Sr7Pt3 (Pnma): calculated and measured properties

Volume. Calculations give 34.88 Å³/atom with r²SCAN. Measurements give 34.24 Å³/atom (diffraction).